Calculated properties

Nb2O5 (space group Pbam), +1.5% biaxial strain in the (001) plane, other dimensions held / DFT (r2SCAN) / energy relative to the unstrained structure 2.964 meV atom⁻¹ / direction-averaged in-plane stress σ$_{ip}$ (positive for tension) 1.873 GPa
Mo1 S1 Se3 W1, sheet / DFT (r2SCAN) (remark: doubtful) / electron affinity 3.67 eV
Ta1 Te4 W1, sheet, -0.75% equibiaxial in-plane strain / DFT (PBE) / average nearest-neighbor distance 2.783 Å / distance between the outermost atomic planes 4.319 Å / min. Ta–1NN distance 2.769 Å / longest Ta bond length in the first coordination shell 2.921 Å
Co1 Ni1 Si1 (space group #156) / DFT (PBEsol) / cell volume per atom 10.4 Å^3/atom
α-quartz germanium dioxide, -1.5% strain applied along the [1$\bar{1}$00] axis / WC / cell volume per atom 13.2 Å^3/atom; vs measured: unstrained GeO2 (P3221): volume = 13.53 Å³/atom (diffraction)
CdFeO2 (space group P4/mmm) / SevenNet-l3i5 (machine-learned potential) (remark: without LO-TO splitting) / highest phonon wavenumber at q = 0 (without LO–TO splitting) 483 cm-1
Ge3 S4 Sn1 (space group #6) / DFT (PBEsol) / min. Ge–1NN distance 2.499 Å / longest Ge bond length in the first coordination shell 3.024 Å
Mo1 Se4 W1 (space group #187), -0.75% isotropic strain within the (0001) plane / PET-OMat-S+D3(BJ) (machine-learned potential) (remark: without LO-TO splitting) / highest phonon wavenumber at q = 0 (without LO–TO splitting) 349 cm-1
In1 K1 P2 S7 (space group #5), -0.75% isotropic strain within the (001) plane / DFT (PBEsol) / cell volume per atom 24.5 Å^3/atom; vs measured: unstrained In1 K1 P2 S7 (C2): volume = 24.74 Å³/atom (diffraction)
BiTeCl, sheet, +1.6% uniaxial strain along a shortest lattice vector / HSE06+D3(BJ) (remark: doubtful) / ionization energy 6.38 eV
spinel cadmium aluminate / RPBE / E$_{form}$ -2.25 eV atom⁻¹; vs measured: formation enthalpy = -1917 kJ/mol (298 K, Kubaschewski's thermochemical tables)
GeSi9 (space group R3m) / DFT (LDA) / length of lattice vector a 3.842 Å / unit cell dimension c 47.00 Å / mass density 2.699 g cm⁻³ / average nearest-neighbor distance 2.345 Å